Calculated properties

Formula, Space group, System, Method, Incompressibility [GPa], lab value
orthorhombic barium magnesium tetrafluoride, Cmc21, -, "r2SCAN, Reuss's bound at 300 K", 56, "bulk modulus = 60.65 GPa (orthorhombic, 293 K, adiabatic, Hill average of measured single-crystal constants, ultrasonic pulse)"
Cd2SiO4, Fddd, -, DFT-LDA, 139, "bulk modulus = 119.2 GPa (single crystal, 298 K, single-crystal X-ray diffraction in a diamond-anvil cell to 9.51 GPa)"
hcp Tm, P63/mmc, -, BLYP, 44, "bulk modulus = 44.5 GPa (hcp, 300 K)"
chalcopyrite CdSnAs2, I-42d, -, optB86b-vdW, 51, -
alunite (KAl3(SO4)2(OH)6), -, -, HSEsol, 65, -
C15 ZrCr2, Fd-3m, -, r2SCAN+D4, 73, bulk modulus = 162 GPa (C15)
orthorhombic calcium zirconium trioxide, Pnma, -, r2SCANh, 167, bulk modulus = 154 GPa
apatite pentacalcium fluoride triphosphate, -, -, revTPSS, 87, "bulk modulus = 94 GPa (fluorapatite, mineral, ultrasonic)"
LaFe4Sb12, Im-3, -, vdW-DF3-opt2, 91, "bulk modulus = 89 GPa (skutterudite, 298 K, 99% dense)"
kagome metal CsTi3Bi5, -, -, revPBE+D3, 36, -
cubic sodium bromate, P213, -, rev-vdW-DF2, 31, "bulk modulus = 30.8 GPa (298 K, adiabatic)"
zircon-type cerium(III) vanadate, -, -, GGA-PBE, 98, "bulk modulus = 125 GPa (zircon, powder, 300 K, high-pressure synchrotron XRD)"
mullite-type BiMn2O5, -, -, LAK, 138, bulk modulus = 138 GPa (synchrotron powder XRD in diamond anvil cell)
CeRhAs, Pnma, -, BLYP, 86, "bulk modulus = 70 GPa (250 K, synchrotron powder XRD in a diamond anvil cell to 2.5 GPa)"
spinel manganous ferrite, Fd-3m, -, GGA-PBE, 152, bulk modulus = 185 GPa (spinel)
CeB6, Pm-3m, -, AM05, 179, bulk modulus = 168 GPa (CsCl-type)
CrAs, Pnma, -, revPBE, 78, -
TbN, Fm-3m, -, revTPSS, 166, bulk modulus = 176 GPa (high-pressure X-ray powder diffraction to 43 GPa)
cubic rubidium tetrahydridoborate, F-43m, -, AM05, 11, RbBH4 (Fm-3m): bulk modulus = 14.5 GPa
pyrite-type nickel disulphide, Pa-3, -, rVV10, 92, "bulk modulus = 109 GPa (vaesite, isothermal, linear P-V fit to 4 GPa, static compression)"
metallic silver, -, -, vdW-DF3-opt2, 106, bulk modulus = 105 GPa (adiabatic)
zinc telluride, -, -, GGA-PBEsol, 50, "bulk modulus = 51 GPa (cubic ZnS type, mean cation polyhedral modulus, equals crystal's by symmetry)"
skutterudite cobalt triphosphide, -, -, rVV10, 136, bulk modulus = 152 GPa (skutterudite)
marcasite-type FeSe2, Pnnm, -, OFR2, 134, "bulk modulus = 121.6 GPa (marcasite-type orthorhombic, single crystal, 300 K, single-crystal X-ray microdiffraction in diamond anvil cell)"
orthorhombic Be4Si2O7(OH)2, Cmc21, -, "PBE, Reuss's bound, as under hydrostatic pressure", 71, "bulk modulus = 72 GPa (bertrandite, high-pressure X-ray diffraction)"
baryte (barium sulphate), -, -, vdW-DF-cx, 58, "bulk modulus = 53 GPa (barite, isotropic polycrystal average)"
Cs2AgBiCl6 double perovskite, Fm-3m, -, BEEF-vdW, 21, -
rock salt titanium(IV) carbide, -, on the r2SCAN structure, RPA, 260, bulk modulus = 240 GPa
tetragonal holmium(III) phosphate, I41/amd, -, "SCAN, Reuss's bound, as under hydrostatic pressure", 146, "bulk modulus = 152 GPa (zircon, single crystal, 300 K, high-pressure single-crystal XRD)"
monoclinic Pb4FeSb6S14, P21/c, -, "r2SCAN0, Reuss's bound, as under hydrostatic pressure", 26, -
grossular (Ca3Al2Si3O12), -, -, "PET-OMat, Reuss's bound at 300 K, on a structure that the potential relaxed and DFT didn't", 146, "bulk modulus = 169 GPa (garnet, adiabatic)"
scheelite-type barium tungsten oxide, I41/a, -, "PET-OMAD, Reuss's bound at 300 K, on a structure that the potential relaxed and DFT didn't", 55, bulk modulus = 57 GPa